DFT results

formula	space group	case	measured	functional	result
SnMg2SiN4	I-4	(001) biaxial strain, ε = +2%	-	TPSS	hole effective mass (harmonic mean over directions) 0.999 m0
CuMgO2	P4/mmm	-	-	revPBE+D3(BJ)	mean density of states in a window of roughly ±0.2 eV centred on EF 0.178 states/eV per atom; mean magnitude of the group velocity on the Fermi surface 6.388 10⁵ m/s
Al2InAs3	P3m1	-3% biaxial strain in (0001), no Poisson relaxation	-	r²SCAN	strain energy per atom 25.36 meV/atom; average in-plane stress (σxx + σyy)/2 (tensile > 0) -5.840 GPa
4H-SiC	P6_3mc	P63mc starting geometry	SiC (R3m): volume 10.35 Å³/atom (diffraction)	PET-OMAD-S (machine-learned potential)	volume per atom 10.4 Å³/atom